Computed values

LDA run on C2BiO3 (C2/m) (remark: doubtful: it relaxed to a cell whose proportions differ from the given one's by over 8%; without LO-TO splitting) finished: highest zone-center phonon frequency = 1834 cm⁻¹
r2SCAN run on Pd4PtAg4 (I4/mmm), -2% uniaxial strain along [001] (remark: without LO-TO splitting) finished: highest zone-center phonon frequency = 176 cm⁻¹
r2SCAN run on CaZn4Te5 (I-4m2) (remark: without LO-TO splitting) finished: highest zone-center phonon frequency = 248 cm⁻¹
LDA run on HfZn3 (Pm-3m) (remark: without LO-TO splitting) finished: highest zone-center phonon frequency = 201 cm⁻¹
PBEsol run on ZnInGaTe2S2 (P1) (remark: without LO-TO splitting) finished: highest zone-center phonon frequency = 318 cm⁻¹
PET-OMAD-S (machine-learned potential) run on Ga5NP3As (Imm2) (remark: without LO-TO splitting) finished: highest zone-center phonon frequency = 463 cm⁻¹
PBEsol run on Li5PS (P4/mmm), +1.6% uniaxial strain along [001], other dimensions held (remark: without LO-TO splitting) finished: highest zone-center phonon frequency = 474 cm⁻¹
r2SCAN+D3(BJ) run on 1T-palladium disulfide, on the lattice of PdSe2 (remark: without LO-TO splitting) finished: highest zone-center phonon frequency = 309 cm⁻¹ [experiment: PdS2 (Pbca): highest zone-centre phonon 482 cm⁻¹ (film, 10 nm, polarized Raman)]
PBEsol run on NbRuPtPd (Pmmm) (remark: doubtful: differences from other cells or methods may come from unequal k-meshes, smearings or other settings; without LO-TO splitting) finished: highest zone-center phonon frequency = 216 cm⁻¹
r2SCAN run on Rb2MgGeTe4 (I-42m) (remark: without LO-TO splitting) finished: highest zone-center phonon frequency = 265 cm⁻¹
MACE-MPA-0 (machine-learned potential) run on Ga3AlSbN3 (Pm) (remark: without LO-TO splitting) finished: highest zone-center phonon frequency = 618 cm⁻¹
PET-OMAD-S (machine-learned potential) run on Al2PBi (Pmc2_1) (remark: without LO-TO splitting) finished: highest zone-center phonon frequency = 415 cm⁻¹
r2SCAN run on Pb3MgSnTe5 (R3m) (remark: without LO-TO splitting) finished: highest zone-center phonon frequency = 199 cm⁻¹
HSE06 run on La3P2Se (Immm), on the lattice of La3P2S (remark: without LO-TO splitting) finished: highest zone-center phonon frequency = 273 cm⁻¹
HSE06 run on CdHgTe2 (P-4m2), at 8 GPa (remark: without LO-TO splitting) finished: highest zone-center phonon frequency = 187 cm⁻¹
r2SCAN run on MgZn3Se4 (R3m), on the lattice of CdZn3Se4 (remark: without LO-TO splitting) finished: highest zone-center phonon frequency = 310 cm⁻¹